Computed values

At the HSE06 level, ZrBiSe in Immm shows an electronic DOS in a window of about ±0.2 eV centered on the Fermi energy of 0.158 states/eV per atom.

According to PBEsol, AgGaSe2 in C2 has a cell volume per atom of 24.3 Å^3/atom. Experiment gives AgGaSe2 (I-42d) a volume of 24.26 Å³/atom (diffraction).

At the r2SCAN level, tetragonal BeNaAgSiSe4 in I-4 shows a length of lattice vector a of 6.150 angstrom, a unit-cell edge length c of 9.705 angstrom, a calculated density of 4.377 g/cm³, a nearest-neighbor distance averaged over all atoms of 2.371 angstrom, a minimum first-shell distance around Ag of 2.741 angstrom and a maximum first-shell bond length around silver of 2.741 angstrom.

At the r2SCAN level, cubic Laves phase TaCr2 shows a cell volume per atom of 13.6 Å^3/atom. In the lab, TaCr2 (P63/mmc) shows a volume of 14.11 Å³/atom (diffraction).

At the PBEsol level, Ga3AlB3N7 in R3m (at 8 GPa) shows a cell volume per atom of 8.6 Å^3/atom.

According to SCAN+rVV10, tetragonal Si2CGe in P-4m2 (-1.5% [100] uniaxial strain, lateral dimensions fixed) has an electronic DOS in a window of about ±0.2 eV centered on the Fermi energy of 0.059 states/eV per atom.

At the HSE06 level, Cd2Ge2AsP3 in C2 (+2% uniaxial strain along [100], other dimensions held) shows a calculated electronic band gap of 1.21 eV.

At the PBEsol level, hexagonal RbScTe2 in P6_3/mmc shows a θ_D from elastic constants of 203.6 K.

According to MS2, tetragonal ordered ZrIn0.5Ga0.5 in P4/mmm has an electronic DOS in a window of about ±0.2 eV centered on the Fermi energy of 0.646 states/eV per atom and a Fermi-surface average of v_F of 4.293 10⁵ m/s.

At the vdW-DF-C09 level, rhombohedral ordered InAs0.8Sb0.2 in R3m (under 1.5 GPa) shows a calculated electronic band gap of 0.00 eV.

At the PBEsol level, orthorhombic B4P3Sb in Amm2 (ε_[001] = +1.5%, uniaxial) shows a wavenumber of the lowest-lying optical phonon at the Brillouin zone centre (negative if imaginary) of 126.3 1/cm, a mean phonon thermal conductivity κ_ph at a temperature of 300 K of 154.5 W/(m·K) and a directionally averaged lattice thermal conductivity at room temperature without isotope scattering of 175.5 W/(m·K).

At the PBEsol level, trigonal NaScMnCl6 in P312 shows a Hill-averaged shear modulus G_H of 9.98 GPa, an isotropic Young's modulus in the Voigt–Reuss–Hill (VRH) scheme of 25.97 GPa, an elastic constant C11 of 47.52 GPa, an elastic constant C12 of 21.55 GPa, an elastic constant C13 of 12.72 GPa and an elastic constant C33 of 23.29 GPa.